Computed values

* In2AgNaSe4 [#160]: HSE06 theoretical least direct gap 1.27 eV
* Nb2AlB6 [P6/mmm]: r2SCAN resistivity at 300 K of a square wire 8 nm wide in r2SCAN 25.8 μΩ cm
* Ga12ZnRb4Sb4P6 [#217], temperature: 600, bands: hse06, carriers: electrons, doping: 19: phonons at Γ and the response to a field (r²SCAN) static permittivity, as AMSET was given it 17.1, polar phonon's effective energy 19 meV
* K2Ba3Ta2W2O15 [P-3m1], temperature: 300: Boltzmann equation in PET-MAD, on a structure that the potential relaxed and DFT didn't mean lattice thermal conductivity at 300 K by the Boltzmann equation in a learned potential 2.35 W/(m K), lattice thermal conductivity in its best direction at 300 K by the Boltzmann equation in a learned potential 3.10 W/(m K), lattice thermal conductivity in its worst direction at 300 K by the Boltzmann equation in a learned potential 0.84 W/(m K), ratio of the best direction's lattice thermal conductivity to the worst's at 300 K by the Boltzmann equation in a learned potential 3.69, mean lattice thermal conductivity with one isotope of each element at 300 K by the Boltzmann equation in a learned potential 2.39 W/(m K), mean width of the phonons, as a share of their frequency, at 300 K by the Boltzmann equation in a learned potential 2.49 %
* NaSr3Bi3WO12 [P1]: r2SCAN bulk modulus 86 GPa
* Y3Sr2N4 [#166], spin-orbit: if heavy: phonons alone in r²SCAN, at 300 K phonon-limited resistivity at 300 K in r2SCAN, with any correction for spin-orbit coupling 7.39 μΩ cm, mean free path of electrons at 300 K in r2SCAN, with any correction for spin-orbit coupling 106.0 nm
* YGdNa2Se4 [#166]: r2SCAN volume 25.9 Å³/atom
* alpha-TiO [C2/m]: PBEsol shear modulus 114 GPa, Young's modulus 291 GPa
* Ni10Ge3O16 [#166], temperature: 300: Boltzmann equation in PET-OMat, on a structure that the potential relaxed and DFT didn't (remark: without scattering by spins) lattice thermal conductivity along b at 300 K by the Boltzmann equation in a learned potential 12.77 W/(m K), lattice thermal conductivity along c at 300 K by the Boltzmann equation in a learned potential 14.47 W/(m K)
* AlBe4Pt(10-11) surface [#186]: r2SCAN surface energy 1.55 J/m2
* scandium pyrosilicate (Sc2Si2O7) [#2]: r²SCAN+rVV10 volume 10.7 Å³/atom [measured: Sc2Si2O7 (C2/m): volume 11.47 Å³/atom (diffraction)]
* VSc2C2N [#194]: r2SCAN bulk modulus 211 GPa
* Bi2CaO6 [#162]: AMSET without the carriers' screening of phonons (r²SCAN's bands fitted to HSE06's, with spin-orbit coupling) share of polar phonons in the pure crystal's scattering of electrons at 900 K 98 %, ratio of the best axis's peak power factor with electrons at 900 K by AMSET to the worst axis's at that doping 1.5, peak power factor with electrons at 900 K by AMSET along the best axis 2.7 μW/(cm K²), conductivity with 10¹⁹ electrons per cm³ at 900 K by AMSET 14 S/cm, mobility with 10¹⁹ electrons per cm³ at 900 K by AMSET 9 cm²/(V s)
* YSi2 [P6/mmm]: r2SCAN spin polarisation of the current, negative for the minority spin 0.00 %, lowest plasma frequency of any direction 5.37 eV, highest plasma frequency of any direction 7.85 eV, resistivity times mean free path 8.1 10⁻¹⁶ Ω m², resistivity times mean free path, along the best axis 6.9 10⁻¹⁶ Ω m², resistivity times mean free path, along the worst axis 12.7 10⁻¹⁶ Ω m²
* SnGa2InO6 [#58]: r2SCAN shear modulus 72 GPa, Young's modulus 190 GPa
* Zn3MgSi3As6S [#146]: r²SCANh volume 21.7 Å³/atom
* lutetium lithium fluoride (LiLuF4) [#141]: r²SCAN, of the electrons alone, at long wavelengths birefringence 0.022, refractive index 1.471 [measured: LiLuF4 (scheelite, I41/a): refractive index 1.468 (at 632.8 nm, in the basal plane, 300 K)]
* W2GaZn2Pb2AgO12 [#73]: r²SCAN+U formation energy -1.78 eV/atom
* Hf4CoBaK3O12 [#156]: r²SCAN+rVV10 volume 13.4 Å³/atom
* InNaTe2 [#166]: r2SCAN shear modulus 19 GPa, Young's modulus 49 GPa
* MoPd3Pt3 [P63/m]: Meep, on r²SCAN wire-grid extinction ratio at 193 nm 11.7 dB, wire-grid transmittance at 193 nm 26 %
* fluorite-type radium difluoride: PBE0 volume 21.8 Å³/atom [measured: volume 21.65 Å³/atom (diffraction)]
* monazite-type anhydrous calcium sulfate [#14]: HSE06 theoretical band gap 7.87 eV
* Ge5S18 [#3]: DD-RSH-CAM with spin-orbit coupling theoretical excess of the least direct gap over the band gap by DD-RSH-CAM 0.07 eV
* TmCrS3 [P6322]: r2SCAN density 5.06 g/cm³, energy above competing phases 41 meV/atom
* B1 yttrium(III) nitride, temperature: 300: HSE06 lattice thermal conductivity in its best direction at 300 K by the Boltzmann equation in HSE06 21.35 W/(m K), mean lattice thermal conductivity with one isotope of each element at 300 K by the Boltzmann equation in HSE06 21.35 W/(m K), share of the heat-carrying phonons' scattering that is by four-phonon collisions at 300 K by the Boltzmann equation in HSE06 7.9 %, free path beyond which half of the heat is carried at 300 K by the Boltzmann equation in HSE06 37.1 nm, lattice thermal conductivity along a at 300 K by the Boltzmann equation in HSE06 21.35 W/(m K), lattice thermal conductivity along b at 300 K by the Boltzmann equation in HSE06 21.35 W/(m K)
* ordered Sn0.5Ge0.5Te [#160]: r2SCAN formation energy -0.13 eV/atom
* V4Ba6SeS15 [#161]: HSE06 theoretical band gap 2.45 eV
* NbAgCs2Se4 [#70]: r²SCAN+rVV10 magnetic moment 0.00 μB/atom
* Be3MgO4 [#31]: r2SCAN magnetic moment 0.00 μB/atom
* Ag2Ni3Mn3FePdAs2O24P4 [#5]: r²SCAN+U magnetic moment 0.00 μB/atom
* NiLu4N3 [#99]: LDA volume 13.7 Å³/atom